Crystal & Space group & Case & Method & Remark & Result & expt. \\
\hline
SnPb & R$\bar{3}$m, rhombohedral & - & MACE-MPA-0 (machine-learned potential) & - & lowest optical phonon frequency at Γ (imaginary shown as negative) 33.66 cm^-1 & - \\
MoWSe$_{3}$Te & - & 2D form & DFT-PBE & - & length of lattice vector a 3.383 Å; lattice constant b 5.842 Å; mean nearest-neighbour (NN) spacing 2.574 Å; thickness excluding van der Waals radii 3.558 Å & - \\
InN (indium mononitride) & - & - & DFT-PBEsol & - & length of lattice vector a 3.531 Å; cell length c 5.704 Å; D$_{calc}$ 6.947 g/cm³; mean nearest-neighbour (NN) spacing 2.152 Å; shortest In nearest-neighbour distance 2.152 Å; distance from indium to the furthest atom in its first coordination sphere 2.161 Å & a = 3.545, c = 5.703 Å (wurtzite, 298 K), density 6.88 g/cm³ (hexagonal, 298 K) \\
1T-SnSe2 & P-3m1 & +1.5% biaxial strain in the (0001) plane & rev-vdW-DF2 & - & lowest optical phonon frequency at Γ (imaginary shown as negative) 123.5 cm^-1 & - \\
PdTh & Pnma, orthorhombic & +0.5% biaxial strain in the (001) plane & DFT-PBEsol & - & volume per atom 23.6 Å^3/atom & unstrained PdTh (Pnma): volume 24.25 Å³/atom (diffraction) \\
Os$_{4}$TlCsO$_{12}$ & I$\bar{4}$m2, tetragonal & - & DFT-r2SCAN & - & volume per atom 14.3 Å^3/atom & - \\
Zr$_{3}$HfO$_{8}$ & P$\bar{4}$m2, tetragonal & +1.6% biaxial strain in the (110) plane & HSE06@PBE & - & computed bandgap 6.13 eV & - \\
sederholmite (nickel monoselenide) & - & +2% biaxial strain in the (11-20) plane & DFT (LDA) & - & volume per atom 14.5 Å^3/atom & unstrained NiSe (P63/mmc): volume 15.51 Å³/atom (diffraction) \\
Zn$_{3}$SeTe$_{2}$ & P3m1, trigonal & - & DFT-PBEsol & - & computed bandgap 0.61 eV & - \\
GaInAs$_{2}$ & P3m1, trigonal & -0.75% biaxial strain in the (11-20) plane & DFT-HSE06 & - & computed bandgap 0.44 eV & Ga0.5In0.5As (alloy): band gap 0.8 eV (polycrystal, 100 K, direct, n = 5e16 to 2.5e18 cm-3, photoconductivity) \\
Mg$_{2}$MnLa & P4/mmm, tetragonal & - & DFT-PBEsol & - & density of states within about 0.2 eV of the Fermi energy 1.025 states/eV per atom; mean Fermi velocity ⟨v$_{F}$⟩ 3.311 10⁵ m/s; spin polarization around the Fermi energy -12.96 %; largest single-site spin moment (m$_{max}$) 3.523 μB & - \\
Mg2PtPb & P63/mmc & - & EAM (force field) & without LO-TO splitting & top zone-centre optical mode 269 cm^-1 & - \\
alpha-titanium & - & +2.25% uniaxial strain along [0001] & GFN1-xTB (tight binding) & - & volume per atom 18.5 Å^3/atom & unstrained Ti (P63/mmc): volume 17.64 Å³/atom (diffraction) \\
Sn3Ge4Si3 & Cm & +2% biaxial strain in the (11-20) plane & vdW-DF-C09 & - & computed bandgap 0.00 eV & - \\
YSc2GaN4 & P4/mmm & - & DFT-PBE & - & hole eff. mass (directional harmonic avg.) 0.341 mₑ & - \\
CoNiGeSi & P21/m & +0.75% uniaxial strain along [001] & DFT-PBE & - & length of lattice vector a 5.233 Å; lattice constant b 3.289 Å; cell length c 5.967 Å; D$_{calc}$ 7.059 g/cm³; mean nearest-neighbour (NN) spacing 2.309 Å; shortest Si nearest-neighbour distance 2.260 Å & - \\